formula & space group & case & expt. & theory & remark & result \\
\hline
SrLiSi & P6$_3$/mmc & - & - & DFT-LDA & doubtful & near-Fermi-level density of states (DOS, window half-width ≈ 0.2 eV) 1.140 states/eV per atom \\
HfMo$_2$Se$_5$Te & Cm & - & - & r²SCAN+SOC & - & near-Fermi-level density of states (DOS, window half-width ≈ 0.2 eV) 0.215 states/eV per atom \\
Al$_3$NP$_2$ & P3m1 & pressure: 5 GPa & - & HSE06 hybrid DFT & - & lattice parameter a 3.546 angstrom; unit cell dimension c 8.867 angstrom; density 2.698 g/cm3; average nearest-neighbor distance 2.101 angstrom; shortest P–neighbor distance in the first coordination shell 2.250 angstrom; longest center-to-vertex distance in the P coordination polyhedron 2.312 angstrom \\
HfTa$_2$C$_2$ & Immm & - & - & r²SCAN+SOC & - & near-Fermi-level density of states (DOS, window half-width ≈ 0.2 eV) 0.279 states/eV per atom \\
LaPtSbO$_6$ & P312 & - & - & QSGW & - & computed VBM–CBM gap 5.34 eV \\
Y$_6$Ge$_3$SeS$_2$ & C2/m & - & - & DFT (PBEsol) & - & K$_0$ 77 GPa \\
HfMnCuRh & F$\bar{4}$3m & - & - & mBEEF & - & near-Fermi-level density of states (DOS, window half-width ≈ 0.2 eV) 0.636 states/eV per atom; avg. Fermi velocity v$_F$ 4.672 10⁵ m/s; electron spin polarization in an energy window around E$_F$ -3.35 %; highest spin magnetic moment among all atomic sites 4.111 μ_B \\
trigonal Se & P3121 & -1% biaxial strain in the (10-10) plane & unstrained Se (hexagonal (metallic), P3121): density = 4.79 g/cm³; unstrained Se (trigonal chain structure, P3121): a = 4.368, c = 4.958 Å (x-ray diffraction) & r²SCAN+D3(BJ) & - & unit cell dimension c 4.971 angstrom; density 4.868 g/cm3; average nearest-neighbor distance 2.379 angstrom; shortest Se–neighbor distance in the first coordination shell 2.379 angstrom; longest center-to-vertex distance in the Se coordination polyhedron 2.380 angstrom; ε$_⊥$ (normal to the (10$\bar{1}$0) plane) 1.742 % \\
Ge$_2$Si & I4$_1$/amd & - & - & LAK & - & computed smallest direct gap 1.029 eV \\
Na$_3$IF$_2$ & P$\bar{3}$m1 & - & - & DFT-LDA & - & K$_0$ 35 GPa \\
MgZr2Ti & P4/mmm & - & - & EAM (force field) & - & G$_{Hill}$ 32.83 GPa; VRH-averaged elastic modulus E 88.93 GPa; c$_{11}$ 167.6 GPa; c$_{12}$ 54.20 GPa; c$_{13}$ 87.33 GPa; c$_{33}$ 124.5 GPa \\
NaAgLiRhH$_6$ & P3m1 & - & - & DFT (PBEsol) & - & electron effective mass m* 0.54 m0 \\
Lu2InS & R-3m & - & - & PET-OMat-S (machine-learned potential) & - & lowest zone-centre optic mode frequency (negative when imaginary) 81.78 1/cm \\
MnCo5P & P4/mmm & - & - & r2SCAN meta-GGA & doubtful; without LO-TO splitting & top zone-centre optical mode 371 1/cm \\
MgHgS$_2$ & R3m & - & - & PET-OMAD-S+D3(BJ) (machine-learned potential) & - & volume per atom 23.1 Å³ per atom \\
Hg₄SSeTe₂ & P4̄2m & - & - & Stillinger-Weber (force field) & - & K$_0$ 49 GPa \\